PBEsol gives tetragonal intermetallic Mg2Sc3Ag [P4/mmm] a volume of 21 Å³ per atom. Measurements on unstrained ScGe2 (Cmcm) find a band gap of 0 eV (a metal, no gap). PBEsol predicts that orthorhombic scandium digermanide [Cmcm] ((001) plane strained biaxially by -1%) has a computed band gap of 0.0 eV. SOGGA predicts that L21 YPd2Sn (external pressure of 2.5 GPa) has a density of states within about 0.2 eV of the Fermi level of 0.503 states/eV per atom and a mean Fermi velocity of 5.043 10⁵ m/s. HISS gives tetragonal YCuOTe [P4/nmm] a lowest optical phonon at the zone centre (negative if imaginary) of 56.58 cm⁻¹. HSE12+SOC gives Ge2BiSbSe5 [R3m] (remark: doubtful: the gap is so narrow that the bands may be crossed or inverted) a computed band gap of 0.0 eV. PBEsol gives tetragonal ordered Mg0.25Hg0.25Zn0.5Se [I-42m] a volume of 25 Å³ per atom. When ZrNi2 (Fd-3m) is measured, the volume is 13.84 Å³/atom (diffraction). TM gives cubic Laves phase ZrNi2 a volume of 14 Å³ per atom. CHGNet 0.3.0 (machine-learned potential) gives tetragonal cobalt distannide [I4/mcm] (remark: without LO-TO splitting) a top optical phonon of 105 cm⁻¹.